DFT results

We ran HSE06 on half-Heusler lithium zinc arsenide (F4̄3m, #216) (+1% strain applied along the [110] axis) and found that its calculated smallest valence-to-conduction band gap at the same k-point is 1.554 eV. In experiments on unstrained LiZnAs (F-43m), the band gap is 1.51 eV (300 K, optical absorption edge).
When orthorhombic TiMoN (Pmn2₁, #31) is calculated with LDA (remark: doubtful: it includes the strain energy of another functional's geometry), the formation energy per atom is -1.18 eV per atom.
We ran HSE06 on trigonal LaMn₂O₆ (P3̄1m, #162) and found that its magnetic moment is 0.56 μB/atom.
We ran HSE06 on Mg3Cd2O5 (R-3m) and found that its calculated band gap E_g is 3.27 eV.
We ran PBEsol on tetragonal CaAuZn₃ (I4mm, #107) (remark: without LO-TO splitting) and found that its highest-frequency Γ mode without LO–TO splitting is 203 cm⁻¹.
When SNF (P-421c) (at 1 GPa) is calculated with rVV10, the lowest optical phonon frequency at Γ (imaginary shown as negative) is 54.62 cm⁻¹.
We ran HSE06 on tetragonal lutetium arsenate (LuAsO₄) (P4/nbm, #125) and found that its calculated smallest valence-to-conduction band gap at the same k-point is 5.259 eV.
We ran HSE12 on trigonal CsHgInBr₆ (P312, #149) and found that its calculated band gap E_g is 3.74 eV.